Calculated properties

Calculations on HfTiO4 [P21/m] (at 6 GPa) with GGA-PBE yield a computed direct band gap of 2.948 eV.
With DFT-LDA, we obtain for a two-dimensional crystal of Hf1 Pt1 Se4 (remark: doubtful: the gap is so narrow that the bands may be crossed or inverted) a computed direct band gap of 0.619 eV.
When unstrained MgGeO3 (Pbca) is measured, the optical gap is 5.68 eV (polycrystal, 295 K, diffuse reflectance). With HSE06@PBE, we obtain for perovskite magnesium metagermanate [Pnma] (-3% strain applied along the [001] axis) a computed direct band gap of 4.873 eV.
With PW91, we obtain for scandium aluminate (ScAlO3) [P4/mbm] a computed direct band gap of 2.235 eV.
In the lab, B (amorphous) shows a smallest direct gap of 2.08 eV (298 K, onset of direct absorption, tentative assignment, 0.37 um film, optical absorption). Calculations on α-boron [R-3m] ([1-100]–[0001] shear strain: +2.4%) with GGA-PBEsol yield a computed direct band gap of 1.667 eV.
With GW (G0W0 from PBE), we obtain for vacancy-ordered double perovskite Cs2PdBr6 [Fm-3m] a computed direct band gap of 2.376 eV.
Calculations on Al3 B5 N8 [Pmm2] (at 1.5 GPa) with DFT-LDA yield a computed direct band gap of 2.709 eV.
Calculations on WMo2S6 [P3m1] (+2% uniaxial strain along [11-20]) with PBE0@PBE yield a computed direct band gap of 2.698 eV.
Calculations on ordered InSe0.75S0.25 [P-6m2] with HSE06@PBE yield a computed direct band gap of 0.923 eV.
Experiment gives unstrained KF (rock-salt, Fm-3m) a band gap of 11.0 eV (approximate). Calculations on rock-salt potassium fluoride (+2.4% isotropic strain within the (001) plane) with GW (G0W0 from LDA) yield a computed direct band gap of 9.957 eV.
In the lab, SiO2 (P42/mnm) shows an optical gap of 8.75 eV (single crystal, 290 K, optical absorption threshold). Calculations on stishovite (SiO2) [P42/mnm] with HSE yield a computed direct band gap of 7.466 eV.
Experiment gives unstrained PbS0.5Se0.5 (alloy, Fm-3m) a band gap of 0.33 eV (300 K). Calculations on ordered PbS0.5Se0.5 [R-3m] (+1.5% isotropic strain within the (0001) plane) with PW91 yield a computed direct band gap of 0.485 eV.
Calculations on ordered Ge1.5Si1.5N4 [P-6] (-1% strain applied along the [0001] axis) with HSE06@PBE yield a computed direct band gap of 4.779 eV.
Calculations on O6 Sc1 Sr2 Ta1 [C2/c] with PBE0 yield a computed direct band gap of 5.828 eV.
With HSE06@PBE, we obtain for C1 O6 Si1 Sr2 [R32] (+2% isotropic strain within the (0001) plane) a computed direct band gap of 5.118 eV.
Calculations on ordered Sn0.25Ge0.25Si0.5O2 [C2] (-1.5% isotropic strain within the (001) plane) with HSE06@PBE yield a computed direct band gap of 5.153 eV.
Calculations on Hf1 O6 Si2 [C222] with HSE06@PBE yield a computed direct band gap of 6.903 eV.
Calculations on ordered Ge0.5Si0.5O2 [C2] with GW (G0W0 from PBE) yield a computed direct band gap of 7.426 eV.
Experimentally, TlI (Cmcm) has a band gap of 2.79 eV. Calculations on thallium(I) iodide (TlI) [F-43m] with GW (G0W0 from PBE) yield a computed direct band gap of 4.439 eV.
Measurements on MgSiN2 (Pna21) find a smallest direct gap of 6.35 eV (film, optical transmittance). Calculations on β-NaFeO2-type magnesium silicon nitride (under biaxial strain of +2% in the (010) plane, other dimensions fixed) with PBE+D3 yield a computed direct band gap of 4.211 eV.
In experiments on HgTe (F-43m) at ambient pressure, the band gap is 0.0 eV (300 K). With r²SCAN, we obtain for cinnabar HgTe [P3121] (at 4 GPa) a computed direct band gap of 0.855 eV.
With HSE06@PBE, we obtain for monoclinic aluminum niobate (+4.5% isotropic strain within the (100) plane) a computed direct band gap of 5.521 eV.
With GGA-PBEsol, we obtain for ordered Hf0.75Zr0.25O2 [I-42m] (+2.4% isotropic strain within the (100) plane) a computed direct band gap of 4.246 eV.
When unstrained Mo0.5W0.5Se2 (alloy, P63/mmc) is measured, the smallest direct gap is 1.6 eV (80 K, reflectance). With DFT-LDA, we obtain for ordered Mo0.5W0.5Se2 [P-3m1] (-1.2% strain applied along the [11-20] axis) a computed direct band gap of 1.359 eV.
In experiments on ZnSnO3 (R-3), the optical gap is 3.7 eV (at an unstated temperature, by optical absorption). Calculations on zinc metastannate (ZnSnO3) [C2/m] with PW91 yield a computed direct band gap of 1.067 eV.
With PBE0@PBE, we obtain for O2 Sn1 Zn1 [P4mm] a computed direct band gap of 3.154 eV.
Calculations on Ge2 Si3 Sn1 [Imm2] (-1% isotropic strain within the (001) plane) with GGA-PBEsol (remark: doubtful: the gap is so narrow that the bands may be crossed or inverted) yield a computed direct band gap of 0.148 eV.
In experiments on ZrO2 (monoclinic, P21/c), the smallest direct gap is 5.3 eV (electron energy loss spectroscopy). Calculations on rutile-type zirconium dioxide [P42/mnm] with PBE0 yield a computed direct band gap of 6.001 eV.
With HSE06@PBE, we obtain for Mg1 O6 Zn5 [R3] (-1% isotropic strain within the (0001) plane) a computed direct band gap of 2.857 eV.
In experiments on CsBr (CsCl type, Pm-3m) at ambient pressure, the band gap is 7.3 eV (mostly low-temperature values). Calculations on CsCl-type cesium bromide (at 3 GPa) with GW (G0W0 from PBE) yield a computed direct band gap of 6.782 eV.
Calculations on a two-dimensional crystal of indium monosulfide (InS) with GGA-PBE yield a computed direct band gap of 1.750 eV.
Calculations on K1 La1 O6 Sn2 [P4/mmm] with vdW-DF-cx yield a computed direct band gap of 2.084 eV.